DFT results

With DFT (LDA), we obtain for BeGePAs (11$\bar{2}$0) in R3m, No. 160 (t$_{film}$ = 7.5 Å) a valence band maximum below the vacuum level of 5.2 eV.

Calculations on beta-molybdenum disilicide in P6$_{2}$22, No. 180 with DFT-HSE06 yield a calculated electronic band gap of 0.6 eV.

Calculations on a 2D sheet of GeBiSbTe4 in R3m (2 layers) with DFT (LDA) yield a cleaving energy of 0.3 J/m².

Calculations on Sn2SiGeO8 in Immm with DFT-r2SCAN yield an average volume per atom of 10 Å^3/atom.

With GLLB-SC, we obtain for a (110) slab of ZnO (zinc oxide) (roughly 10 Å in thickness, outermost Zn sites occupied by Cd) a calculated lowest direct bandgap of 1.802 eV.

With DFT-r2SCAN, we obtain for MgScZr$_{6}$Si$_{8}$ in C2, No. 5 (remark: doubtful: it includes the strain energy of another functional's geometry) an energy of mixing ΔE$_{mix}$ (reference states: ScZr$_{3}$Si$_{4}$ and MgZr$_{3}$Si$_{4}$, both in space group Imm2) of 7.667 meV/atom.

Calculations on Nb$_{2}$SC MAX phase (11$\bar{2}$0) (t$_{film}$ = 8.2 Å) with DFT-r2SCAN (remark: doubtful: it includes the strain energy of another functional's geometry) yield a surface energy of 2.0 J/m².

Calculations on a nanosheet of Mn$_{2}$P$_{2}$SeS$_{5}$ with DFT-PBEsol (remark: not the ground state) yield a ⟨d$_{NN}$⟩ of 2.157 Å, a thickness between the outermost atoms of 3.346 Å, a b lattice parameter of 10.38 Å, a ⟨d$_{NN}$⟩ for Se of 2.195 Å and a ⟨d$_{NN}$⟩ for S of 2.043 Å.

Measurements on GeSe (orthorhombic (GeS-type, Pnma)) find an ionisation energy of 5.47 eV (photoemission). Calculations on a sheet of alpha-GeSe in Pnma (1 layer) with DFT-r2SCAN yield a valence band maximum below the vacuum level of 4.6 eV.

Calculations on a neutral vacancy on the Al sublattice ($\mathrm{V_{Al}}$) in ordered Ga$_{0.5}$Al$_{0.5}$N in P3m1, No. 156 (36-atom host supercell) with PW91 yield a net spin magnetization integrated over the cell of 3 μB and a maximum site-projected spin moment of 0.669 μB.

With DFT (LDA), we obtain for MnVO$_{3}$ in R3c, No. 161 (remark: doubtful: it includes the strain energy of another functional's geometry) a formation energy of -2.2 eV/atom.

Calculations on a neutral vacancy on the Li sublattice ($\mathrm{V_{Li}}$) in MnPd$_{2}$Li in Fm$\bar{3}$m, No. 225 (32-atom host supercell) with optB88-vdW yield an electronic density of states near the Fermi level (within about 0.4 eV) of 0.327 states/eV per atom, a degree of spin polarisation around E$_{F}$ of -13.04 % and a maximum site-projected spin moment of 3.783 μB.